Compound  Space group  Case  measured  Method  Remark  Result
tin ditelluride  Fd-3m  biaxially strained by +3% in the (001) plane  -  PBE  -  average DOS within approximately ±0.4 eV of the Fermi level 0.622 states/eV per atom
ZrNCl  R-3m  -4.5% biaxial strain in the (0001) plane  -  PET-OMat-S+D3(BJ) (machine-learned potential)  -  strain energy per atom 60.10 meV/atom; average in-plane stress (σ_xx + σ_yy)/2 (tensile > 0) -13.39 GPa
W2S3Te  P3m1  -  -  rVV10  -  crystal density 8.046 g cm⁻³; average distance from each atom to its closest neighbor 2.502 Å; lattice constant a 3.302 Å; unit-cell parameter c 12.93 Å; ⟨d⟩ from the W site to its 6 NNs 2.527 Å
W3Mo2  Fmmm  biaxially strained by -3.6% in the (100) plane  -  EAM (force field)  -  atomic volume 15.2 Å³/atom
RhAl  P63/mmc  -  -  LDA  -  average DOS within approximately ±0.2 eV of the Fermi level 0.598 states/eV per atom
CaPbSn2O6  Amm2  -  -  PBE  -  ΔH_f -1.72 eV/atom
zirconium disulphide  P21/c  biaxially strained by +0.8% in the (010) plane  -  PBEsol  -  atomic volume 20.0 Å³/atom
zinc-blende cadmium(II) selenide  F-43m  biaxially strained by -0.75% in the (111) plane  unstrained CdSe (P63mc): volume = 28.05 Å³/atom (diffraction)  PET-OMat-S (machine-learned potential)  -  atomic volume 29.6 Å³/atom
Li2AgAl3O6  C2/m  -  -  PBE  doubtful  hole effective mass (harmonic mean over directions) 3.735 m_0
Ce2ZrO6  Immm  biaxially strained by +1% in the (100) plane  -  PBE  doubtful  hole effective mass (harmonic mean over directions) 2.324 m_0
InAl3C3  P-6m2  uniaxial strain ε = -0.5% along [0001]  -  PET-MAD-S 1.6 (machine-learned potential)  -  atomic volume 13.6 Å³/atom
KLaTi2O6  I-42m  -  -  BLYP  -  electron effective mass 1.09 m_0
W7Mo  P-4m2  uniaxial [001] strain of +1.6%, laterally clamped  -  GFN1-xTB (tight binding)  -  strain energy per atom 7.350 meV/atom; stress along the uniaxial loading direction (positive for tension) 7.713 GPa
In2AsAlN4  I-4  -  -  HSE06  -  theoretical direct gap E_g,dir 1.241 eV
PbSiGe2  R3m  biaxially strained by -2% in the (11-20) plane  -  PET-OMAD-S (machine-learned potential)  -  strain energy per atom 5.710 meV/atom; average in-plane stress (σ_xx + σ_yy)/2 (tensile > 0) -1.872 GPa
Zn3Bi2S2Cl8  C2/m  -  -  PBE+D3(BJ)  -  lattice constant a 12.39 Å; unit-cell edge length b 7.214 Å; unit-cell parameter c 8.980 Å; crystal density 4.502 g cm⁻³; average distance from each atom to its closest neighbor 2.550 Å; conventional-cell β 117.9 degrees
K2Pd3Se4  Fddd  -  -  AM05  -  theoretical direct gap E_g,dir 0.865 eV
rock-salt sodium bromide  Fm-3m  biaxially strained by -2.4% in the (001) plane  NaBr (Fm-3m): highest zone-centre phonon = 135 cm⁻¹ (film, far-infrared transmission)  AM05  without LO-TO splitting  highest phonon wavenumber at q = 0 (without LO–TO splitting) 150 cm-1
HfCo3C2  P6/mmm  at the lattice parameters of HfCo3B2  -  revPBE  -  magnetization M 0.00 μB per atom
PbHf3Se8  Cmmm  uniaxial strain ε = -1.5% along [010]  -  PBEsol  -  lattice constant a 8.964 Å; unit-cell edge length b 8.953 Å; unit-cell parameter c 7.932 Å; crystal density 7.170 g cm⁻³; average distance from each atom to its closest neighbor 2.615 Å; shortest center-to-vertex distance in the Hf coordination polyhedron 2.574 Å
h-BN  P63/mmc  -  band gap = 5.9 eV (hexagonal, direct)  PBE0@PBE  -  theoretical band gap 5.49 eV
osbornite (titanium(III) nitride)  -  uniaxial [111] strain of -3.6%, laterally clamped  -  PBE  -  average distance from each atom to its closest neighbor 2.099 Å; shortest center-to-vertex distance in the Ti coordination polyhedron 2.099 Å; first-shell Ti bond distance (max.) 2.099 Å
Zn4TeSSe2  P3m1  (0001) biaxial strain, ε_∥ = +2%, ε_⊥ = 0  -  r2SCAN  doubtful  strain energy per atom 8.160 meV/atom
RhIrO4  Cmmm  -  -  PBEsol  -  lattice constant a 6.297 Å; unit-cell edge length b 6.351 Å; unit-cell parameter c 3.117 Å; crystal density 9.567 g cm⁻³; average distance from each atom to its closest neighbor 1.945 Å; shortest center-to-vertex distance in the Ir coordination polyhedron 1.923 Å